Computed values

formula	symmetry	case	theory	remark	result	experiment
wurtzite boron monophosphide	P6$_{3}$mc, no. 186	under 10 GPa	LDA	-	volume strain ε$_{V}$ -5.032 %	-
tungsten(IV) telluride	-	sheet	PET-MAD-S 1.6 (machine-learned potential)	-	in-plane ⟨Y$_{2D}$⟩ 65.93 N/m	-
PbZrO3	Amm2	-2.4% uniaxial strain along [100]	HSEsol	-	calculated energy gap 3.6 eV	-
zinc-blende aluminum monophosphide	-	-	PBE+D3	-	calculated energy gap 1.6 eV	band gap 2.5 eV (0 K)
GaAl2P3	C222	-1% biaxial strain in the (010) plane	PBEsol	-	harmonic mean of the directional hole effective masses 0.303 m_e; energy relative to the unstrained structure 1.779 meV atom⁻¹; mean biaxial stress (tension positive) -1.353 GPa	-
rutile VO2	P42/mnm	+2.4% biaxial strain in the (001) plane	PBEsol	-	average DOS within approximately ±0.2 eV of the Fermi level 0.567 states/eV per atom; highest spin moment of any atom 0.960 μB; mean biaxial stress (tension positive) 9.744 GPa	-
Ruddlesden-Popper ZrSr$_{2}$O$_{4}$	I4/mmm, no. 139	uniaxially strained by -2.4% along [001], zero transverse strain	HSE06@PBE	-	calculated direct band gap 5.152 eV	-
TiGeO$_{4}$	Cmmm, no. 65	constrained to the HfGeO$_{4}$ lattice	PBE	-	calculated direct band gap 0.806 eV	-
lithium scandium oxide	P4$_{1}$2$_{1}$2, no. 92	-	PBEsol	-	average electron effective mass 0.61 m_e	-
ZrVTi$_{2}$Si$_{4}$ (zirconium vanadium titanium silicide)	Cmmm, no. 65	-	optB88-vdW	-	average DOS within approximately ±0.2 eV of the Fermi level 0.630 states/eV per atom	-
LuTaO4	Pnc2	-	r2SCAN	doubtful: it includes the strain energy of another functional's geometry	relative energy vs. P2/c ordering 34.64 meV atom⁻¹	-
Hf-Ti compound HfTi$_{3}$	Imm2, no. 44	uniaxially strained by +2.4% along [100], zero transverse strain	PBEsol	-	average distance from each atom to its closest neighbor 2.897 Å; minimum distance from Ti to its nearest neighbors 2.885 Å; largest Ti–ligand distance in the first coordination shell 3.063 Å	-
GeTiCSn	Pmm2, no. 25	constrained to the GeSiCSn lattice	LAK	-	average DOS within approximately ±0.2 eV of the Fermi level 0.367 states/eV per atom; mean carrier speed at the Fermi energy 6.287 10⁵ m/s	-
h-boron nitride	-	ε_[11$\bar{2}$0] = -1.6%, uniaxial	SCAN	doubtful: the cell may not be fully relaxed	calculated direct band gap 4.082 eV	BN (hexagonal (layered), P63/mmc): smallest direct gap 6.42 eV (film, 300 K, photocurrent excitation spectroscopy)
In$_{4}$Ga$_{3}$As$_{7}$ (indium gallium arsenide)	R3m, no. 160	-	PBE+D3	doubtful: it includes the strain energy of another functional's geometry	ΔE$_{f}$ -0.3 eV atom⁻¹	-
CuBiTe$_{2}$ (copper bismuth telluride)	R$\bar{3}$m, no. 166	-	SevenNet-0 (machine-learned potential)	-	ΔE$_{f}$ -0.1 eV atom⁻¹	CuBiTe2 (phase not stated): formation enthalpy -61.3 kJ/mol (298 K, EMF)
NaCrSe$_{2}$ (sodium chromium selenide)	R$\bar{3}$m, no. 166	+3% biaxial strain parallel to (0001)	r2SCAN	-	magnetic moment 0.8 μ_B/atom	unstrained NaCrSe2 (R-3m): saturation moment per atom 0.75 μB (single crystal, in a saturating field, 2 K, SQUID magnetometry)
SrPbNd$_{4}$O$_{8}$ (strontium lead neodymium oxide)	Amm2, no. 38	-	PBE	-	atomic volume 17 A^3/atom	-
CsCl-type FeCo	-	-	PBE	-	atomic volume 11 A^3/atom	volume 11.66 Å³/atom (diffraction)
MoReS$_{4}$ (molybdenum rhenium sulfide)	P$\bar{6}$m2, no. 187	-	r²SCAN+rVV10	-	magnetic moment 0.2 μ_B/atom	-
Ti-Ta-Al compound TiTaAl$_{2}$	Pmmm, no. 47	under 1.5 GPa	WC	-	average DOS within approximately ±0.2 eV of the Fermi level 0.643 states/eV per atom; mean carrier speed at the Fermi energy 4.139 10⁵ m/s	-
Fe-Pt-Ni compound FePtNi$_{6}$	P4/mmm, no. 123	-	LAK	doubtful: it includes the strain energy of another functional's geometry	ΔE$_{f}$ -0.1 eV atom⁻¹	-
LiC6	P6/mmm	-3% biaxial strain in the (0001) plane	PBEsol	-	frequency of the lowest Γ-point optical mode (negative values denote imaginary frequencies) 235.8 1/cm	-
Pb$_{2}$Cs$_{2}$Cl$_{3}$Br$_{3}$	Pmmm, no. 47	-	PBE	-	average electron effective mass 0.19 m_e	-